SnIrS4 (tin iridium sulfide) in Pbcm, #57 was studied in r2SCAN+rVV10, where its mean atomic volume equals 21.4 Å³ per atom. Within r2SCAN+U, As2O3 in R3m, #160 is found to have a mean atomic volume of 18.6 Å³ per atom. In experiments on As2O3 (P21/c), the volume is 16.56 Å³/atom (diffraction). Fe2SBr2 in C2, #5 was studied in r2SCAN+rVV10, where its mean atomic volume equals 24.7 Å³ per atom. Within r2SCAN, ScGeNbO6 in C2/c, #15 is found to have a mean atomic volume of 11.6 Å³ per atom. Ca2HfMnC2N2 in P63/mmc, #194 was studied in r2SCAN, where its mean atomic volume equals 12.7 Å³ per atom. Within r2SCAN+U, GaTiO3 in Pca21 is found to have a mean atomic volume of 12.3 Å³ per atom. Within r2SCAN+rVV10, ScGaTe2Se in Cmc21, #36 is found to have a mean atomic volume of 29.0 Å³ per atom. Within r2SCAN, PdAgGa2 in P4/nmm is found to have a mean atomic volume of 17.1 Å³ per atom.